First-principles data

Within r²SCAN, Mg₂ZnO₃ (space group P6̄m2, no. 187) (-1% biaxial strain in the (0001) plane) is found to have an a-axis length of 3.441 Å, a unit cell dimension c of 12.82 Å, a crystallographic density Dx of 4.093 g/cc, a nearest-neighbor distance averaged over all atoms of 1.987 Å, a shortest Mg–X distance (X in the first shell) of 1.986 Å and a longest Mg bond length in the first coordination shell of 2.153 Å.

Within r2SCAN+rVV10, OsHCl6 (space group C2/m) (at 2 GPa) is found to have an a-axis length of 5.932 Å, a b of 10.09 Å, a unit cell dimension c of 5.893 Å, a crystallographic density Dx of 4.131 g/cc and a nearest-neighbor distance averaged over all atoms of 2.000 Å.

Within r²SCAN, BaZnCO3F2 (space group P63/m) is found to have an a-axis length of 4.852 Å, a unit cell dimension c of 9.816 Å, a crystallographic density Dx of 4.990 g/cc and a nearest-neighbor distance averaged over all atoms of 1.748 Å. Experiment gives BaZnCO3F2 (P63/m) a = 4.852, c = 9.854 Å (diffraction).

chalcopyrite CuTlTe₂ was studied in r²SCAN, where its a-axis length equals 6.307 Å, its unit cell dimension c equals 12.65 Å, its crystallographic density Dx equals 6.903 g/cc, its nearest-neighbor distance averaged over all atoms equals 2.660 Å, its shortest Te–X distance (X in the first shell) equals 2.576 Å and its longest Te bond length in the first coordination shell equals 2.576 Å.

Cd₂GeSiAs₄ (space group I4̄, no. 82) (at 3 GPa) was studied in HSE, where its a-axis length equals 5.877 Å, its unit cell dimension c equals 10.95 Å, its crystallographic density Dx equals 5.490 g/cc, its nearest-neighbor distance averaged over all atoms equals 2.415 Å, its shortest Cd–X distance (X in the first shell) equals 2.610 Å and its longest Cd bond length in the first coordination shell equals 2.615 Å.

Within r2SCAN+D3(BJ), CoAsO₄ (space group C2/m, no. 12) is found to have an a-axis length of 10.21 Å, a b of 2.824 Å, a unit cell dimension c of 4.839 Å, a crystallographic density Dx of 5.322 g/cc, a nearest-neighbor distance averaged over all atoms of 1.849 Å and a lattice parameter β (conventional cell) of 117.8 deg.

Within HSE, Cd3ZnS2Te2 (space group P3m1) (at 1.5 GPa) is found to have an a-axis length of 4.280 Å, a unit cell dimension c of 14.05 Å, a crystallographic density Dx of 5.378 g/cc, a nearest-neighbor distance averaged over all atoms of 2.529 Å, a shortest Te–X distance (X in the first shell) of 2.636 Å and a longest Te bond length in the first coordination shell of 2.814 Å.

Within r²SCAN, Hf₂InN (space group P6₃/mmc, no. 194) is found to have an a-axis length of 3.235 Å, a unit cell dimension c of 14.77 Å, a crystallographic density Dx of 12.05 g/cc and a nearest-neighbor distance averaged over all atoms of 2.454 Å. In experiments on it, c = 14.74 Å (Cr2AlC type).

Within r²SCAN, In5As4Sb (space group R3m) (at 1.5 GPa) is found to have an a-axis length of 4.346 Å, a unit cell dimension c of 53.27 Å, a crystallographic density Dx of 5.691 g/cc, a nearest-neighbor distance averaged over all atoms of 2.638 Å, a shortest As–X distance (X in the first shell) of 2.613 Å and a longest As bond length in the first coordination shell of 2.646 Å.

Cu2ZnSnSe4 (space group I-42m) (+1% biaxial strain in the (110) plane) was studied in r²SCAN, where its a-axis length equals 5.696 Å, its unit cell dimension c equals 11.53 Å, its crystallographic density Dx equals 5.566 g/cc, its nearest-neighbor distance averaged over all atoms equals 2.447 Å, its shortest Zn–X distance (X in the first shell) equals 2.477 Å and its longest Zn bond length in the first coordination shell equals 2.489 Å. Measurements on unstrained Cu2ZnSnSe4 (stannite, I-42m) find a = 5.681, c = 11.34 Å (300 K) and a density of 5.67 g/cm³ (298 K).

Within r²SCAN, Tl₂HSBr (space group P2₁/m, no. 11) (+1% uniaxial strain along [100]) is found to have an a-axis length of 6.676 Å, a b of 4.643 Å, a unit cell dimension c of 9.418 Å, a crystallographic density Dx of 6.347 g/cc, a nearest-neighbor distance averaged over all atoms of 2.397 Å and a shortest Tl–X distance (X in the first shell) of 3.089 Å.

Within r²SCAN, Pb₄SnS₃Te₂ (space group Imm2, no. 44) is found to have an a-axis length of 4.347 Å and a b of 6.236 Å.